- NaFe4Sb12 (Im-3), neutral iron-site vacancy (V(Fe)), 34 atoms per supercell, pure elements as reference: PBEsol ΔE_f 1.20 eV
- sphalerite zinc(II) selenide, (110) surface, 8.1-Å-thick slab: Stillinger-Weber (force field) surface energy per unit area 0.95 J m-2 [measured: surface energy 0.6 J/m² ((110) face, fracture energy, fracture experiments)]
- zinc-blende Si0.5Ge0.5 (F-43m), (110) surface, H-capped slab of thickness 17.7 Å: HSE06@PBE ionization potential (IP) 4.73 eV
- beta-tin(IV) nitride, germanium-on-nitrogen substitution (Ge(N)) (site 2 of 2), 1/16 substitution: PBE cell length a 9.191 angstrom, lattice parameter c 3.466 angstrom, doped-site bond distance d_avg, averaged over the 3 nearest neighbours 2.417 angstrom, relative change in mean atomic volume 5.482 %
- zinc-blende indium(III) phosphide (F-43m), (110) surface, 4.2-Å-thick slab: PBE+D3(BJ) electron affinity χ 3.61 eV [measured: electron affinity 4.38 eV (single crystal, (110) face, photoelectric threshold minus gap)]
- WMoSi4 (C2/m), (100) surface, 3.9 Å film: PET-MAD-S 1.6 (machine-learned potential) surface energy per unit area 2.09 J m-2
- pseudocubic cadmium indium selenide: LDA theoretical maximum gap around the Fermi energy 0.803 eV, theoretical HOMO-LUMO energy gap ΔE_HL 0.803 eV [measured: band gap 1.55 eV (photocurrent spectral response in a photoelectrochemical cell)]
- HfNbCN (P-6m2), neutral nitrogen-site vacancy (V(N)), periodic cell with 32 atoms: PBE DOS within ~0.4 eV of E_F 0.258 states/eV per atom